formula	space group	theory	remark	result	experiment
rock-salt CdO	-	PBEsol	-	compression modulus 146 GPa	bulk modulus 150 GPa (powder, high-pressure X-ray diffraction)
CdSe(0001) covered by TaSi2	-	r2SCAN	-	γ_int 1.55 J/m^2	-
β-In0.25Ga1.75O3/β-Al1.25In0.25Ga0.5O3 on β-Al0.25In0.25Ga1.5O3(010)	-	a dielectric-dependent hybrid+SOC	-	conduction band discontinuity ΔE_c (positive if higher in β-Al1.25In0.25Ga0.5O3) 0.939 eV; calculated band gap E_g of β-In0.25Ga1.75O3 4.79 eV; calculated band gap E_g of β-Al1.25In0.25Ga0.5O3 5.82 eV	-
rhombohedral MoS2(0001)/hexagonal InN(11-20) heterojunction	-	r2SCAN+rVV10 with HSE06 band edges	-	valence band discontinuity ΔE_v (positive if higher in MoS2) -0.0410 eV; conduction band discontinuity ΔE_c (positive if higher in MoS2) 0.685 eV	-
Tc4N	C2/m	r2SCAN	-	ρ 10.70 g/cm^3; energy relative to competing phases 135 meV/atom; cohesive energy E_c 5.99 eV atom⁻¹; DOS at E_F 0.73 per eV per atom	-
rutile IrO2(110) deposited on cubic CaS(100)	-	r2SCAN+rVV10	-	shortest interatomic distance across the interface 2.20 Å; interface dipole potential 2.14 eV	-
RbScSiO4	I-4	r2SCAN	-	magnetic moment per atom 0.00 μB/atom	-
orthorhombic YGe3(010) deposited on cubic ZnS(110)	-	r2SCAN+rVV10	this method failed a lab check: work of separation	work of separation (WoS) 1.35 J/m^2	-